Computed values

CsK2MnS4 (I-42m) | GGA-PBEsol | formation energy per atom: -0.89 eV per atom
NNbTa (P4/nmm) | BEEF-vdW | calculated bandgap: 0.00 eV
La2Rh4IrAs3 (P-4m2) | PBEsol+DMFT | max. long-lived d moment (PM state): 0.160 μB | maximum instantaneous local moment of a d shell: 1.231 μB | quasiparticle mass enhancement factor m*/mb: 1.110
elpasolite AlCs₂F₆K | r²SCAN | density ρ: 4.257 g/cm3 | average nearest-neighbor distance: 2.170 angstrom | cell parameter a: 8.861 angstrom | mean bond length between the Al site and its 6 nearest neighbours: 1.826 angstrom
Ag₂S₃Si (P2₁/c), +2% strain applied along the [010] axis | ωB97X | calculated bandgap: 7.32 eV
NiRh₂ (C2/m) | SevenNet-0 (machine-learned potential) | formation energy per atom: 0.04 eV per atom
Be2Si2P3Bi (C2) | GGA-PBEsol | bulk modulus: 83 GPa
Ir₂PdSi₂ (P4/mbm) | PET-OMat-S (machine-learned potential) (remark: without LO-TO splitting) | highest-frequency Γ mode without LO–TO splitting: 474 1/cm
C₄SiTiW₂ (P3m1) | PBEsol+DMFT | calculated bandgap: 0.00 eV
Nb₃W₃Zr₂ (Immm) | GGA-PBEsol | elastic Debye temperature θD: 261.7 K
Co5Cu (P-6m2) | HSE | calculated bandgap: 0.00 eV
Ba₂CaTe₃ (P-3m1) | GGA-PBEsol (remark: without LO-TO splitting) | highest-frequency Γ mode without LO–TO splitting: 186 1/cm
B2 AlPd | HSE | volume per atom: 14.2 Å3/atom
CsHMoO₉Sb₂ (P2₁/c) | GGA-PBEsol | bulk modulus: 33 GPa
Hf₃PtS₂Se₆ (P2/m) | r2SCAN+D3(BJ) | effective mass of electrons: 0.52 m0
SSe₂Te₃Zn₆ (Pm), biaxial ε∥ = +1.5%, (001) plane | PET-OMat-S (machine-learned potential) | volume per atom: 26.4 Å3/atom
AuPd₂V (R-3m) | PBEsol+DMFT | max. long-lived d moment (PM state): 0.753 μB | maximum instantaneous local moment of a d shell: 2.106 μB | quasiparticle mass enhancement factor m*/mb: 1.491
Co₂CuPt (P4mm) | WC | net magnetic moment μ: 0.89 μB/atom
B₄In₂PSb₅ (Cm) | GGA-PBEsol | N(E) within ~0.4 eV of EF: 0.203 states/eV per atom
ordered WPtS₃Te₀.₅Se₀.₅ (Cm) | r²SCAN | calculated bandgap: 0.00 eV
La4WAs2Te (P2/m) | r²SCAN | formation energy per atom: -0.85 eV per atom
Ti7In4 (R-3m), -0.5% uniaxial strain along [0001] | BEEF-vdW | N(E) within ~0.4 eV of EF: 1.328 states/eV per atom | electron spin polarization in an energy window around EF: -4.96 %
C18H10Cl2O2S2 (P-1), at 2 GPa | rVV10 | calculated bandgap: 1.15 eV; vs experimental value: C18H10Cl2O2S2 (P-1) at ambient pressure: optical gap = 2.08 eV (295 K, optical spectroscopy)
AuIn₂Pd₂ (I4mm) | rMS-RPBEl (remark: doubtful: it includes the strain energy of another functional's geometry) | formation energy per atom: -0.24 eV per atom
AgAu₃CuSn₃ (P3m1) | GGA-PBEsol | formation energy per atom: -0.09 eV per atom
L12 trinickel silicide, +3.6% [110]/[001] shear strain | GGA-PBEsol | N(E) within ~0.2 eV of EF: 0.552 states/eV per atom | avg. Fermi velocity vF: 1.511 10⁵ m/s | E_strain: 6.232 meV/atom | τ_shear: 5.328 GPa
Mg2InSbO6 (R3), +2% uniaxial strain along [0001], other dimensions held | DFT-LDA | calculated bandgap: 2.26 eV
NbPt₂SSe₅ (P3m1), under 3 GPa pressure | rev-vdW-DF2 | calculated bandgap: 0.00 eV
C₈H₁₀N₂ (P2₁/c) | CHGNet 0.3.0+D3(BJ) (machine-learned potential) | volume per atom: 8.6 Å3/atom; vs experimental value: volume = 9.35 Å³/atom (295 K, diffraction)
Cl₆LuNa₃ (R-3) | GGA-PBEsol | bulk modulus: 23 GPa
Sr2Ni3Ag4 (Fmmm) | PBEsol+DMFT | max. long-lived d moment (PM state): 0.193 μB | maximum instantaneous local moment of a d shell: 0.944 μB | quasiparticle mass enhancement factor m*/mb: 1.547
triple perovskite barium cobalt niobate | GGA-PBEsol | formation energy per atom: -2.78 eV per atom